Simulation summary

According to DFT (r2SCAN), Be₂HgS₄Zn (space group P4̄2m) (-0.5% biaxial strain in the (001) plane) has a low-frequency dielectric constant of 10.
At the MACE-MPA-0 (machine-learned potential) level, GaNiTi (space group I4mm) shows a lowest Γ-point phonon frequency excluding acoustic modes (imaginary reported as negative) of 153.0 1/cm.
According to DFT-PBEsol, alpha-cobalt (space group P6₃/mmc) (-2% uniaxial strain along [1-100]) has a D(E) averaged from about 0.2 eV below to about 0.2 eV above E_F of 0.850 states/eV per atom, a spin polarization around the Fermi energy of -61.76 %, a maximum local spin moment of 1.619 μB, an energy relative to the unstrained structure of 4.295 meV per atom and a stress along the uniaxial loading direction (positive for tension) of -6.398 GPa. Measurements on unstrained Co (P63/mmc) find an ordered moment of 1.71 μB (powder, for Co).
At the r2SCAN+rVV10 level, Co₂NiW (space group P4/mmm) shows a ΔE_f of 0.1 eV per atom.
According to DFT-PBEsol, Cu₂Se₃SnTeZn (space group Cm) (+2.4% biaxial strain in the (001) plane, other dimensions held) has a lowest Γ-point phonon frequency excluding acoustic modes (imaginary reported as negative) of 58.05 1/cm.
According to rVV10, HfS₃SeZr (space group Pm) has a cell volume per atom of 24 Å^3/atom.
According to DFT (LDA), TiP2S6 (space group R3) has a harmonic mean of the directional hole effective masses of 1.004 m_0.
At the WC level, 4H-zinc sulfide (+1.6% uniaxial strain along [0001]) shows a cell volume per atom of 19 Å^3/atom. As measured, unstrained ZnS (4-layer polytype, P63mc) has a volume of 19.81 Å³/atom (diffraction).
According to DFT (r2SCAN), BiO₆Sr₂Ta (space group C2/m) has a theoretical density of 7.428 g/cc, an average nearest-neighbor distance of 2.128 angstrom, an a of 10.14 angstrom, a b lattice parameter of 5.917 angstrom, a c of 5.974 angstrom and a conventional unit-cell parameter β of 124.4 degrees.
According to MS2, MoWOF8 (space group Cm) has a maximum local spin moment of 1.437 μB.
At the DFT (LDA) level, rutile (titanium dioxide) (+5.4% shear strain between [110] and [001]) shows a mean electronic dielectric constant ε_∞ of 8.133 and a long-wavelength refractive index n_∞ averaged over polarisation directions of 2.852. As measured, unstrained TiO2 (rutile, P42/mnm) has an electronic permittivity of 7.37 (weighted mean over directions) and a refractive index of 2.7 (pigment).
At the MACE-MPA-0 (machine-learned potential) level, A15 niobium-tin shows a lowest Γ-point phonon frequency excluding acoustic modes (imaginary reported as negative) of 79.64 1/cm.
At the DFT (r2SCAN) level, Ni₄ReSc (space group F4̄3m) shows a cell volume per atom of 13 Å^3/atom.
According to DFT-PBEsol, Al₂Mn₃Nb (space group P4/mmm) has a lowest Γ-point phonon frequency excluding acoustic modes (imaginary reported as negative) of 137.1 1/cm.
At the r2SCAN-L level, IrV (space group I4₁/amd) shows a ΔE_f of -0.5 eV per atom.
At the DFT (LDA) level, zinc-blende CdSe (space group F-43m) (-1% biaxial strain in the (110) plane) shows an energy relative to the unstrained structure of 1.562 meV per atom and a half-trace of the in-plane stress tensor (compression negative) of -0.837 GPa.
According to DFT-PBEsol, FeGa₂Si (space group P6₃/mmc) (-3.6% biaxial strain in the (0001) plane, other dimensions held) (remark: without LO-TO splitting) has a top zone-centre optical mode of 457 1/cm.
At the PET-OMat-S (machine-learned potential) level, NiPd₅Ta₄ (space group Cmmm) shows a Voigt–Reuss–Hill shear modulus of 66.02 GPa, a Hill-averaged Young's modulus of 176.7 GPa, a Poisson's ratio (Hill) of 0.338, a polycrystalline longitudinal sound velocity of 4.414 km s⁻¹, a shear sound speed (polycrystalline) of 2.182 km s⁻¹ and a θ_D from elastic constants of 291.0 K.
According to DFT (LDA), TaPtAl (space group F-43m) (remark: doubtful: it includes the strain energy of another functional's geometry) has a ΔE_f of -0.7 eV per atom.
At the DFT (LDA) level, silver metavanadate (space group R3̄) shows a cell volume per atom of 11 Å^3/atom. As measured, AgVO3 (C2/c) has a volume of 14.08 Å³/atom (diffraction).
According to mBEEF, Ba₂BrH₃ (space group P3̄m1) (on the lattice of Ba2H3I) has a theoretical VBM–CBM gap of 3.0 eV.
At the MS-B86bl level, Mn (space group Pm-3n) shows a cell volume per atom of 10 Å^3/atom. Measurements on Mn (I-43m) find a volume of 12.21 Å³/atom (298 K, diffraction).
At the optB88-vdW level, CuSiZn (space group F4̄3m) (on the lattice of AuCuSi) shows a D(E) averaged from about 0.2 eV below to about 0.2 eV above E_F of 0.318 states/eV per atom and an average Fermi velocity of 10.27 10⁵ m/s.
At the SevenNet-0 (machine-learned potential) level, Nb₂Si₂V (space group P4/mbm) shows a compression modulus of 176 GPa.
According to hybrid DFT (HSE06), HgPbSe₂ (space group P4̄m2) (+3% biaxial strain in the (110) plane) has a theoretical smallest valence-to-conduction band gap at the same k-point of 1.260 eV, an energy relative to the unstrained structure of 4.150 meV per atom and a half-trace of the in-plane stress tensor (compression negative) of 0.636 GPa.
According to DFT (r2SCAN), N₂TaV (space group Pmn2₁) has a D(E) averaged from about 0.2 eV below to about 0.2 eV above E_F of 0.444 states/eV per atom.
At the rVV10 level, Ga₆In₂SSe₇ (space group P3m1) (+0.5% biaxial strain in the (0001) plane) shows a lowest Γ-point phonon frequency excluding acoustic modes (imaginary reported as negative) of 11.63 1/cm.
At the DFT (r2SCAN) level, Ag₂MgSnTe₄ (space group I4̄) (+2.4% uniaxial strain along [100]) shows a lowest Γ-point phonon frequency excluding acoustic modes (imaginary reported as negative) of 27.72 1/cm.
According to hybrid DFT (HSE06), CoNi₂Pd (space group P4/mmm) (remark: doubtful: it relaxed to a cell whose proportions differ from the given one's by over 8%) has a shear sound speed (polycrystalline) of 2.490 km s⁻¹ and a θ_D from elastic constants of 355.0 K.
According to DFT (r2SCAN), CoRuSc₂ (space group Fm3̄m) has an a of 6.309 angstrom, a theoretical density of 6.609 g/cc and an average nearest-neighbor distance of 2.732 angstrom.
According to vdW-DF3-opt1, BaWF6 (space group Fm-3m) (-2% uniaxial strain along [001]) has a cell volume per atom of 23 Å^3/atom.
At the DFT (r2SCAN) level, InGa3NAs3 (space group Cm) shows a theoretical VBM–CBM gap of 0.0 eV.